Computed values

* HfIrPtNi (Pmmm): DFT (r2SCAN) (remark: doubtful: the cells may be in different spin or electronic states, so their differences needn't come from the stated change) density of states N(E) averaged over approximately E$_{F}$ ± 0.2 eV 0.421 states/eV per atom, Fermi velocity averaged over the Fermi surface 3.962 10⁵ m/s
* Pd4 Pt4 Zr1 (Cm): hybrid DFT (HSE06) computed VBM–CBM gap 0.00 eV
* Ca1 Ga1 H5 (P2$_{1}$), (001)-plane biaxial strain: +3%, cell clamped out of plane: DFT (PBEsol) computed smallest direct gap 2.701 eV
* InGaAs2 (Cm), +0.75% biaxial strain in the (001) plane: DFT-LDA computed VBM–CBM gap 0.00 eV [expt.: Ga0.5In0.5As (alloy, F-43m): band gap = 0.72 eV (polycrystal, 300 K, direct, n = 5e16 to 2.5e18 cm-3, photoconductivity)]
* Au1 Cu2 Se4 V1 (P$\bar{4}$2m): mBEEF harmonic mean of the directional hole effective masses 0.517 m_0
* Au6 Ga3 Nb2 Ta1 (Cmmm): DFT (PBEsol) lowest optical phonon frequency at Γ (imaginary shown as negative) 59.82 cm-1
* ordered CsSrP$_{0.5}$As$_{0.5}$ (P4mm): mTASK conduction-band effective mass 0.76 m_0
* ordered Ga$_{0.5}$Al$_{0.5}$P$_{0.25}$As$_{0.75}$ (Fmm2), -1.5% isotropic strain within the (001) plane: OFR2 mean atomic volume 21.6 Å3/atom
* As1 Cd1 K4 P1 (R3m): DFT-LDA formation energy per atom -0.40 eV per atom
* Ca3 Mg1 O4 (Cmmm): DFT (PBEsol) ε$_{s}$ 18.4 [expt.: Ca3 Mg1 O4 (alloy, Fm-3m): static permittivity = 10 (film, 15 nm, capacitance-voltage)]
* L12 Ni$_{3}$Sn (Pm$\bar{3}$m): TPSS density of states N(E) averaged over approximately E$_{F}$ ± 0.2 eV 0.694 states/eV per atom, Fermi velocity averaged over the Fermi surface 1.511 10⁵ m/s
* Ag1 Cd1 Cu1 Si1 Te4 (I$\bar{4}$), (110)-plane biaxial strain: +2%, cell clamped out of plane: DFT (r2SCAN) energy difference ΔE with respect to the unstrained lattice 7.893 meV atom⁻¹, mean in-plane stress σ$_{∥}$ (positive = tensile) 2.035 GPa
* La4 Ni1 Pt3 Si4 (C2): DFT (r2SCAN) mean atomic volume 21.8 Å3/atom
* 2H-NbSe$_{2}$, shear strain of +4.5% between the [1$\bar{1}$00] and [0001] directions: rVV10 lowest optical phonon frequency at Γ (imaginary shown as negative) 12.39 cm-1
* Ir1 Rh7 (Fm$\bar{3}$m): DFT (PBEsol) density of states N(E) averaged over approximately E$_{F}$ ± 0.2 eV 1.259 states/eV per atom, Hill shear modulus 185.9 GPa, Hill-averaged Young's modulus 464.4 GPa, stiffness matrix element C11 495.0 GPa, stiffness matrix element C12 215.1 GPa, stiffness matrix element C44 224.8 GPa
* Nb2 O6 Sr1 (C2/m): AM05 mean atomic volume 14.7 Å3/atom [expt.: Nb2 O6 Sr1 (P21/c): volume = 13.18 Å³/atom (diffraction)]